Simulation summary

[MS2] SrMgYTaO6 (F-43m), on the lattice of BaMgYTaO6: hole mass (harmonic mean over directions) = 1.150 m_e
[AM05] Mg5RhCu (P4/mmm, tetragonal), on the lattice of Mg5RhAg: density of states within about 0.2 eV of the Fermi level = 0.433 states/eV per atom, shear modulus (Hill average) = 25.01 GPa, Young's modulus (Hill average) = 64.31 GPa, elastic constant C11 = 93.36 GPa, elastic constant C12 = 20.62 GPa, elastic constant C13 = 41.39 GPa
[PET-OMat-S (machine-learned potential)] Ir2Rh3Ag (P3m1, trigonal): elastic constant C44 = 52.10 GPa, Poisson's ratio (Hill average) = 0.329, longitudinal speed of sound in a polycrystal = 4.731 km/s, transverse speed of sound in a polycrystal = 2.389 km/s, elastic Debye temperature = 324.8 K
[PET-OMat-S (machine-learned potential)] Ru2PtAgAl6 (Amm2, orthorhombic): volume = 14.6 Å³/atom
[r²SCAN] Ti4GeC2P (P-6m2), +1% uniaxial strain along [11-20]: lattice constant a = 3.148 Å, lattice constant c = 12.12 Å, density = 5.066 g/cm³, mean distance to the nearest neighbour = 2.261 Å, shortest distance from Ge to its first shell of neighbours = 2.742 Å, longest distance from Ge to its first shell of neighbours = 2.745 Å
[PBEsol] EuZnIn (Imm2), +0.8% biaxial strain in the (001) plane: longest distance from In to its first shell of neighbours = 3.419 Å, strain normal to the (001) plane = -0.662 %
[r²SCAN] Pd2CuSn (Pmmm, orthorhombic): density = 10.61 g/cm³, mean distance to the nearest neighbour = 2.746 Å, lattice constant a = 3.953 Å, lattice constant b = 7.863 Å, lattice constant c = 7.960 Å, shortest distance from Pd to another atom = 2.675 Å; vs lab value: density 11.1 g/cm³ (cabriite), a = 3.94 Å (X-ray powder diffraction, on the paper's own axes)
[r²SCAN] CrPt9Ag2 (P4/mmm) (remark: doubtful; without LO-TO splitting): highest zone-center phonon frequency = 218 cm-1